DFT results

- C54 titanium disilicide (Fddd), +1.2% uniaxial strain along [100]: HSEsol calculated band gap 0.00 eV; vs expt.: unstrained TiSi2 (face-centred orthorhombic, Fddd): band gap = 0 eV (a metal, no gap)
- PdGeS₄ (P1̄): LDA (VWN) calculated band gap 0.47 eV
- dititanium monoxide (Pnnm), on the lattice of Zr2O: HSE12s calculated band gap 0.00 eV
- D019 Ni₃Sn: HSEsol+SOC calculated band gap 0.00 eV; vs expt.: band gap = 0 eV (a metal, no gap)
- NiSc₂SiO₆ (R3̄): HSE06 calculated band gap 5.48 eV
- Sc2C (R-3m), on the lattice of Y2C: r2SCAN calculated band gap 0.00 eV
- IrRhPt10 (I4/mmm): LDA (VWN) calculated band gap 0.00 eV
- HfTaWMo (Pm), on the lattice of TiTaWMo: rev-vdW-DF2 calculated band gap 0.00 eV
- HfTiZr6Pd4 (I4mm): HSE06 calculated band gap 0.00 eV
- Li₃BrI₂ (I4/mmm): r²SCANh calculated band gap 5.65 eV
- Li2BaCaAs2 (P-3m1): HSE06 calculated band gap 1.17 eV
- LiCaRuGa₃ (R3m): HSE06 calculated band gap 0.00 eV
- CsRb2InI6 (R3): GW (G₀W₀@HSE06) calculated band gap 4.18 eV
- Cu3Au-type PtNi₃, -2% biaxial strain in the (110) plane: r2SCAN calculated band gap 0.00 eV
- GaAl₃N₃P (Amm2), -1.5% uniaxial strain along [010]: HSE06 calculated band gap 0.45 eV
- Pb₂LaTaO₆ (R3̄): HSE06 calculated band gap 3.94 eV
- HfCu₂Si₂ (I4/mmm): HSE12s+SOC calculated band gap 0.00 eV
- Hf2TaCN2 (I4mm), on the lattice of Hf2ZrCN2: WC calculated band gap 0.00 eV
- ordered Cd₀.₅Hg₀.₅C₂N₂S₂ (I4̄): DD-RSH-CAM calculated band gap 5.00 eV; vs expt.: band gap = 3.27 eV
- ordered AgIn₀.₅Al₀.₅Te₂ (I4̄): PBEsol calculated band gap 0.57 eV
- Zn₈AgAu (P2/m), on the lattice of Ni8AgAu: HSE06 calculated band gap 0.00 eV
- HfSeS (P3m1), 1 + 1 superlattice: LDA+SOC calculated band gap 0.40 eV
- ordered Ga₀.₅Al₀.₅N (Pmn2₁): LDA calculated band gap 3.06 eV
- ordered Cd₀.₅Hg₀.₅Se (R3m): HSE06 calculated band gap 0.48 eV